Compound	Space group	System	Theory	Remark	Result	measured
P2 Zn1	Pna21	-	DFT (r2SCAN)	-	CBM effective mass 0.48 m_0	-
As2 Ga3 In3 Sb4	P3m1	neutral vacancy on the gallium sublattice (site 3 of 3), 36-site supercell, all Δμ = 0 relative to the elemental phases	r2SCAN+D4	doubtful	defect formation energy 2.5 eV	-
Ag6 Ba2 In1	P-3m1	-	mBEEF	-	N(E) within ~0.2 eV of EF 0.430 states/eV per atom	-
G-phase Ti6Ni7Al16	-	neutral vacancy on the nickel sublattice (site 1 of 2), 29-atom supercell	AM05	-	N(E) within ~0.4 eV of EF 0.498 states/eV per atom	-
Ga3 Rh1 Sr1	I4mm	-	PET-MAD-S 1.6 (machine-learned potential)	-	E_f -0.6 eV/atom	-
Ir1 Sr1 Zn2	R-3m	-	DFT (PBEsol)	-	E_f -0.2 eV/atom	-
La1 Ru1 Sn3	I4mm	-	r2SCAN+SOC	-	V/N 25 Å³ per atom	La1 Ru1 Sn3 (Pm-3n): volume = 23.34 Å³/atom (diffraction)
CaF2-type PtAl2(311)	-	slab thickness = 10.7 Å	DFT (PBEsol)	doubtful	N(E) within ~0.2 eV of EF 0.496 states/eV per atom	-
C8 Ta5 V1 W2	Cm	neutral vacancy on the carbon sublattice (next to 3 Ta and 3 W), 48-atom supercell	hybrid DFT (HSE06)	-	N(E) within ~0.4 eV of EF 0.265 states/eV per atom	-
Cd1 Cu2 S2 Se2 Sn1	Fmm2	bismuth-on-tin substitution, 1 out of 4	r2SCAN+rVV10	-	substitutional energy 1.2 eV	-
Ge1 Rh2(100)	Pnma	slab thickness = 10.8 Å	r2SCAN+SOC	-	work function φ 4.6 eV	-
Ag1 P1 S4	P-1	-	HSE06+D3(BJ)	-	computed largest gap near EF 1.229 eV; computed electronic gap between occupied and empty levels 1.229 eV	-
Ba1 Ge1 Mg1	P213	-	HSE12s	-	computed VBM–CBM gap 0.8 eV	-
Mn1 Nb2 Ta2(001)	I4/mmm	slab thickness = 8.1 Å	DFT (PBEsol)	-	specific surface energy 3.0 J m-2	-
Ga1 In6 Sb7	C2/m	zinc-on-indium substitution (site 1 of 3), 1 out of 18	DFT (r2SCAN)	-	substitutional energy 0.5 eV	-
Al3 Rh1 Ru2	P4/mmm	neutral vacancy on the ruthenium sublattice, 24-atom supercell	DFT (PBEsol)	-	N(E) within ~0.4 eV of EF 0.508 states/eV per atom	-